Calculated properties

Measurements on SiC (phase not stated) find a formation enthalpy of -15.2 kcal/mol.
Task: estimate the WC result for silicon carbide (No. 194).
Answer: enthalpy of formation 0.5 eV/atom

Q: What does PBEsol give for a sheet of BiSbSe3 (-2% uniaxial strain along a shortest lattice vector)?
A: The valence band maximum below the vacuum level is 5.5 eV.

Q: What does PBEsol give for Al₄AuCu (No. 66) (uniaxial [100] strain of -2.4%)?
A: The average volume per atom is 16 Å³ per atom.

Task: estimate the CHGNet 0.3.0 (machine-learned potential) result for hafnium titanate (No. 119) ((110) biaxial strain, ε = +1.5%).
Answer: average volume per atom 13 Å³ per atom

Task: estimate the HSE06 result for a 2D slab of Cl₂CrGaS₂ (remark: doubtful).
Answer: valence band maximum below the vacuum level 6.9 eV

When unstrained GaN (P63mc) is measured, the volume is 11.52 Å³/atom (diffraction).
Task: estimate the PET-MAD-S 1.6 (machine-learned potential) result for gallium nitride (uniaxial [11̄00] strain of -1%).
Answer: average volume per atom 11 Å³ per atom

Task: estimate the PBEsol result for zinc-blende tin carbide (No. 216) (remark: doubtful).
Answer: average high-frequency dielectric constant 10.20 and long-wavelength refractive index n_∞ averaged over polarisation directions 3.193

Q: What does PET-OMat-S (machine-learned potential) give for I₆Li₂Pd (No. 139)?
A: The average volume per atom is 36 Å³ per atom.

Q: What does MACE-MPA-0+D3(BJ) (machine-learned potential) give for AlLaO₆SnTi (No. 216) (uniaxial [111] strain of +1%)?
A: The average volume per atom is 12 Å³ per atom.

Task: estimate the PBE result for baddeleyite-type hafnium oxide ((100) biaxial strain, ε = -0.5%).
Answer: hole effective mass m_h* harmonically averaged over directions 2.381 m_0, E(ε) − E(0) 0.836 meV atom⁻¹ and direction-averaged in-plane stress σ_ip (positive for tension) -2.070 GPa

Task: estimate the PBE result for a 2D slab of GaIn₃SSe₃ (under an in-plane biaxial strain of +1.2%).
Answer: effective mass of electrons 0.18 m_0

Q: What does PET-OMat-S (machine-learned potential) give for AsGa₂InP₂ (No. 44)?
A: The K_0 is 64 GPa.

Task: estimate the MACE-MPA-0 (machine-learned potential) result for CrMo₂N₆Ta₃ (No. 156).
Answer: softest optical mode frequency at q = 0 (negative if unstable) 58.62 cm⁻¹

Task: estimate the LDA result for CdMg₂S₄Zn (No. 121).
Answer: average volume per atom 22 Å³ per atom

Q: What does PBE give for HfMg₂O₆Zr (No. 38) (at p = 12 GPa)?
A: The mass per unit volume is 5.273 g/cm3, the nearest-neighbor distance averaged over all atoms is 1.946 Å and the ⟨d⟩ from the Mg site to its 12 NNs is 2.800 Å.

Q: What does PBE give for AgAu₂CuSn₂ (No. 63) ((001) biaxial strain, ε = +1.2%)?
A: The lattice parameter a is 13.71 Å, the b-axis length is 6.008 Å, the unit cell dimension c is 5.862 Å, the mass per unit volume is 11.04 g/cm3, the nearest-neighbor distance averaged over all atoms is 2.767 Å and the shortest Sn–neighbor distance in the first coordination shell is 2.793 Å.